Computed values

According to GW (G0W0@PBEsol), BeZnSe$_{2}$ (P$\bar{4}$m2) has a computed band gap of 3.49 eV.
At the DFT-PBEsol level, AuPd$_{2}$In (P3m1) shows a bulk resistivity at room temperature of 11.5 μΩ-cm.
At the PBEsol+D3(BJ) level, GaAl$_{2}$P$_{2}$Sb (I$\bar{4}$m2) shows a CBM effective mass of 0.33 m_e.
At the DFT-PBEsol level, LaAl$_{2}$Ge$_{2}$ (P$\bar{3}$m1) shows an atomic volume of 22.0 Å³ per atom. Experiment gives it a volume of 22.43 Å³/atom (diffraction).
According to DFT-PBEsol, rutile-type silica has a cell length a of 4.194 angstrom, a lattice constant c of 2.683 angstrom, a theoretical density of 4.228 g/cm^3, an average nearest-neighbor distance of 1.768 angstrom and an average bond length from Si to its 6 closest atoms of 1.783 angstrom. As measured, it has a = 4.181, c = 2.666 Å (diffraction) and a density of 4.29 g/cm³ (stishovite (rutile structure), 298 K).
At the DFT-PBEsol level, zinc-blende CdSe (F-43m) (+2.4% biaxial strain in the (111) plane) (remark: without LO-TO splitting) shows a highest phonon wavenumber at q = 0 (without LO–TO splitting) of 163 1/cm. Experimentally, unstrained CdSe (zincblende, F-43m) has a zone-centre TO phonon of 169 cm⁻¹ (300 K).
According to PET-OMAD-S (machine-learned potential), LiMgPdCd (F$\bar{4}$3m) (remark: without LO-TO splitting) has a highest phonon wavenumber at q = 0 (without LO–TO splitting) of 348 1/cm.
According to DFT-r2SCAN, NaTl-type LiGa (remark: doubtful) has a DOS near E$_{F}$ (about ±0.2 eV) of 0.080 states/eV per atom.